KInH2 [#63] / PBEsol0 / shear modulus (Hill average) 10.47 GPa / Young's modulus (Hill average) 26.07 GPa / highest zone-centre vibration of the computed cell 1532 cm⁻¹ / Poisson's ratio (Hill average) 0.245 / longitudinal speed of sound in a polycrystal 3.172 km/s / transverse speed of sound in a polycrystal 1.843 km/s
MgIn2S4 [#82] / r2SCAN+D3(BJ) (remark: doubtful: it includes the strain energy of another functional's geometry) / energy of formation -1.1 eV per atom
Sn5S2Te3 [#8], (001) in-plane biaxial strain of +2% / PBEsol / volume 28 Å³ per atom
PtNiCuAl3 [#156] / SOGGA11 / energy of formation -0.7 eV per atom
MgCdZn2O4 [I-42m] / PBEsol / lowest optical phonon at the zone centre (negative if imaginary) 105.5 cm⁻¹
CsBe4P3 [#123] / PET-OMat-S (machine-learned potential) / lowest optical phonon at the zone centre (negative if imaginary) 61.47 cm⁻¹
Y2Sc2AlN5 [#160] / PBEsol / bulk modulus 196 GPa
HfNbFe [Imma] / AM05 / density of states within about 0.2 eV of the Fermi level 0.853 states/eV per atom
La2Pt2IBr [C2/m] / LDA (remark: doubtful) / mean electron mass 1.38 electron masses
Au3In [#221] / HSE06 / density of states within about 0.2 eV of the Fermi level 0.257 states/eV per atom / mean Fermi velocity 14.87 10⁵ m/s
β-cristobalite SiO2 [I-42d], +1.5% shear strain between [110] and [001] / HSE06 / lowest optical phonon at the zone centre (negative if imaginary) 119.2 cm⁻¹
Hf3Si3N8 [#166] / PBEsol / mean electron mass 0.48 electron masses
BaNiZnF6 [P312] / M05-2X / net moment 0.2 μB per atom
Heusler TiCo2Ge, (110) in-plane biaxial strain of -1% / SCAN / net moment 0.5 μB per atom [measured: unstrained TiCo2Ge (Fm-3m): saturation moment per atom 0.5 μB (low temperature compared to Tc, SQUID magnetometry)]
NbCo2Ga [#139] / r2SCAN / calculated band gap 0.0 eV
Ba6Se3TeS2 [#12] / MS2 (remark: doubtful: it includes the strain energy of another functional's geometry) / energy of formation -2.2 eV per atom
CaCd2Zn2Te5 [#160], uniaxial strain ∥ [0001]: +0.75% / PBEsol (remark: without LO-TO splitting) / top optical phonon 228 cm⁻¹
Ca2Sb2O7 [#12] / Hartree-Fock / volume 16 Å³ per atom [measured: Ca2Sb2O7 (Fd-3m): volume 12.27 Å³/atom (diffraction)]
TaMnIrAl [#216], uniaxial strain ∥ [111]: -0.75% / HSE06 (remark: without LO-TO splitting) / top optical phonon 331 cm⁻¹
ReWS3Se [#156] / LDA / energy of formation -0.7 eV per atom
CaPdGa2Pb [#107] / r2SCAN / volume 22 Å³ per atom
ZrNbRu [#107] / HSE06 / elastic constant C13 127.3 GPa / elastic constant C33 291.1 GPa / elastic constant C44 103.0 GPa / Poisson's ratio (Hill average) 0.279 / longitudinal speed of sound in a polycrystal 6.020 km/s / transverse speed of sound in a polycrystal 3.334 km/s
YSc2GaO [#123] / HSE06 / density of states within about 0.2 eV of the Fermi level 0.595 states/eV per atom
SnV2O6 [C2/c], on the lattice of SnNb2O6 / HSE06 / calculated smallest direct gap 1.760 eV
IrPtCu [#129] / HSE06 / volume 14 Å³ per atom
stannite Ag2CoSnS4, (100) in-plane biaxial strain of +0.8% / vdW-DF / net moment 0.0 μB per atom
inverse Heusler Mn2FeGa [#216], (001) in-plane biaxial strain of -2% / r2SCAN / net moment 1.8 μB per atom [measured: unstrained Mn2FeGa (tetragonal Heusler (D0_22-type), I4/mmm): saturation moment per atom 0.1775 μB (5 K, magnetometry)]
MoFe3 [I4/mmm] / EAM (force field) (remark: doubtful: it relaxed to a cell whose proportions differ from the given one's by over 8%) / elastic constant C11 47.49 GPa / elastic constant C12 210.1 GPa / elastic constant C13 122.8 GPa / elastic constant C33 195.0 GPa / elastic constant C44 70.21 GPa
SnGeBi2Te5 [#160] / LDA (remark: doubtful: the gap is so narrow that the bands may be inverted) / mean electron mass 0.19 electron masses
Cu2GeS2Te [#8] / PBE0-1/3 / calculated band gap 2.3 eV
Cs2HfBr2I4 [#12] / HSE06 / mean distance from the Cs site to its 5 nearest neighbours 4.048 Å
CsAcSe2 [#194], (11-20) in-plane biaxial strain of -0.8% / MACE-MPA-0 (machine-learned potential) / energy relative to the unstrained cell 0.777 meV/atom / mean in-plane stress, positive in tension -0.391 GPa